crystal  symmetry  case  experiment  method  remark  result
Li₂MgMn₃O₈  #166  V_{O}⁰ (next to 1 Li and 3 Mn), simulation box of 28 atoms  -  r2SCAN  -  net μ_spin per cell 18 Bohr magnetons; maximum local spin moment 2.879 Bohr magnetons
spinel GeFe₂O₄  -  -  -  r2SCAN  -  total magnetic moment per atom 1.14 μB per atom
Fe3Si  Fm-3m  (110) surface, 7.9 Å film  -  r2SCAN  doubtful: it includes the strain energy of another functional's geometry  surface energy 2.16 J/m^2
Zn₅Se₄Te  #119  -  -  LDA  doubtful: it includes the strain energy of another functional's geometry  E_form -0.48 eV atom⁻¹
ZrTiSi₂  #11  (010) surface, 5.5 Å thick layer  -  PW91  -  theoretical bandgap 0.00 eV
SiGe  #1  V_{Ge}⁰ (site 2 of 5), 30-atom simulation cell, Ge-rich chemical potentials  -  LAK  doubtful: it includes the strain energy of another functional's geometry  defect formation enthalpy ΔH_f 3.25 eV
KLiIBr  Cm  -  -  PET-MAD-S 1.6 (machine-learned potential)  -  V/N 31.0 Å^3/atom
CsInO₂  #194  Inᵢ⁰, pure-element reservoirs, 32-atom supercell  -  MACE-MPA-0 (machine-learned potential)  doubtful  defect formation enthalpy ΔH_f 4.82 eV
cubic SrF2  Fm-3m  Ba substituting for Sr, 1 in 8  -  PBE+D3  -  theoretical largest energy gap near the Fermi level 6.970 eV; theoretical E_gap (HOMO-LUMO) 6.970 eV
RuCoSi₂  -  slab cut parallel to the (001) plane, approximately 9 Å thick  -  PBEsol  -  cell length a 4.560 Å; unit-cell parameter b 4.561 Å; mean distance to the closest neighbouring atom 2.323 Å; out-of-plane distance between the outermost atoms 7.558 Å
BiSbSeTe2  -  sheet  -  PBEsol  -  conduction band minimum below the vacuum level 4.49 eV
vacancy-ordered double perovskite Cs₂PtCl₆  #225  -  volume 29.41 Å³/atom (diffraction)  r2SCAN  -  V/N 30.7 Å^3/atom
ZnCd₂Hg₃Te₆  #1  -  -  Stillinger-Weber (force field)  -  V/N 32.8 Å^3/atom
CoAl₂  #10  (001) surface, 19.0 Å thick layer  -  LDA  -  workfunction 4.61 eV
GeSi₄  #8  Siᵢ⁰, simulation box of 30 atoms  -  PBEsol  -  maximum host-atom displacement Δr_max 0.130 Å
α-Ti  #194  -  a = 2.95, c = 4.72 Å  PBE  -  cell length a 2.939 Å; length of lattice vector c 4.649 Å